PBEsol gives Y5AlP6 in P-6m2, hexagonal a formation energy per atom of -1.12 eV per atom. CHGNet 0.3.0 (machine-learned potential) predicts that MgCdCo4O6 in P3m1, trigonal has an incompressibility of 96 GPa. PBEsol predicts that Pt2GeSi in Pmc21, orthorhombic (+3.38% shear strain between [001] and [100]) has a calculated band gap of 0.00 eV. PBE predicts that ZrTi2MoN4 in R3m (+1.12% shear strain between [0001] and [1-100]) has an average distance from each atom to its closest neighbor of 2.153 Å, a smallest first-neighbour distance of zirconium of 2.237 Å and a largest Zr–ligand distance in the first coordination shell of 2.262 Å. When NiAl (Pm-3m) is measured, the volume is 11.96 Å³/atom (diffraction). SevenNet-0 (machine-learned potential) gives CsCl-type nickel monoaluminide a volume per atom of 12.0 Å³/atom. PBE0@PBE gives a 2D sheet of BiSb5S9 an electron affinity (EA) of 4.77 eV. Experiment gives unstrained CoCr2O4 (phase not stated) a saturation moment per atom of 0.0257 μB (4.2 K, measured at 10 kOe). PBE gives CoCr2O4 in F-43m (-0.75% biaxial strain in the (111) plane) a magnetic moment per atom of 0.86 μB per atom. PET-OMAD-S (machine-learned potential) gives AgAl in P213, cubic a lowest optical phonon frequency at Γ (imaginary shown as negative) of 61.12 cm^-1. Measurements on unstrained ZnO (P63mc) find a bulk modulus of 144.7 GPa (optical interferometry). AM05 gives ZnO (zinc oxide) in R-3m, rhombohedral (on the lattice of NiO) an incompressibility of 305 GPa. r2SCAN+D3(BJ) gives InGaGe in P63/mmc, hexagonal (remark: doubtful: it relaxed to a cell whose proportions differ from the given one's by over 8%) a volume per atom of 23.1 Å³/atom. revPBE gives Cd4ZnO5 in I4/m, tetragonal a formation energy per atom of -1.06 eV per atom. In the lab, PbS (Fm-3m) shows a shear modulus of 33 GPa (cubic, polycrystal, 293 K), a Young's modulus of 70.2 GPa (rock salt, ultrasonic sound velocity), a Poisson's ratio of 0.267 (treated as isotropic solid), a longitudinal speed of sound of 3460 m/s (NaCl type) and a transverse speed of sound of 1900 m/s (300 K, ultrasonic pulse-echo). LDA gives galena (lead sulfide) (started as Pmmn) a Hill-averaged shear modulus GH of 35.25 GPa, a Young's modulus (Voigt–Reuss–Hill average) of 89.56 GPa, an energy relative to the rock-salt phase of -0.62 meV atom⁻¹, a Poisson's ratio (Voigt–Reuss–Hill average) of 0.270, a polycrystalline P-wave velocity of 3.752 km/s and a polycrystalline shear wave velocity of 2.105 km/s. SevenNet-l3i5 (machine-learned potential) predicts that Y2GaAlO6 in P-6m2 has an elastic stiffness coefficient c44 of 110.3 GPa, a Poisson's ratio (Voigt–Reuss–Hill average) of 0.312, a polycrystalline P-wave velocity of 7.282 km/s, a polycrystalline shear wave velocity of 3.808 km/s and a θD from elastic constants of 547.2 K. PET-OMat-S+D3(BJ) (machine-learned potential) gives Y3Sc4N7 in C2/m, monoclinic a volume per atom of 12.6 Å³/atom. PBE predicts that Mg2CrO4 in I4/mmm, tetragonal (on the lattice of Cd2CrO4) has a near-Fermi-level density of states (DOS, window half-width ≈ 0.2 eV) of 0.297 states/eV per atom, a spin polarization P close to the Fermi level of 92.80 % and a largest local magnetic moment (spin contribution) of 1.562 Bohr magnetons. PBEsol predicts that MnVAs2Br2 in Pm, monoclinic (at 0.5 GPa) has a magnetic moment per atom of 0.65 μB per atom. SevenNet-0 (machine-learned potential) gives CdZnNI in R3m (remark: without LO-TO splitting) a highest optical phonon frequency at Γ of 292 cm^-1. MACE-MPA-0+D3(BJ) (machine-learned potential) gives CaPb2Ti3O9 in P4mm, tetragonal a Hill-averaged shear modulus GH of 42.56 GPa, a Young's modulus (Voigt–Reuss–Hill average) of 111.1 GPa, an elastic stiffness coefficient c11 of 263.3 GPa, an elastic stiffness coefficient c12 of 103.8 GPa, an elastic stiffness coefficient c13 of 74.97 GPa and an elastic stiffness coefficient c33 of 67.83 GPa. MACE-MPA-0 (machine-learned potential) predicts that AlNbC2 in P-6m2, hexagonal has a formation energy per atom of -0.03 eV per atom. PBE+D3(BJ) predicts that ZnSe (zinc selenide) in P4/nmm, tetragonal has a relative energy vs. the sphalerite-type polymorph of 166.8 meV atom⁻¹. PBE gives IrSn4 in Ccce, orthorhombic (remark: doubtful: it includes the strain energy of another functional's geometry) a formation energy per atom of -0.16 eV per atom. r2SCAN gives ZrSiC2 in P63mc a CBM effective mass of 0.50 mₑ. PBE predicts that MnFeCo2Ni4 in P-4m2 (on the lattice of MnFeNi4Pt2) has a magnetic moment per atom of 1.53 μB per atom. LDA gives TiPBr in P3m1, trigonal (-0.5% biaxial strain in the (0001) plane) a calculated band gap of 1.07 eV.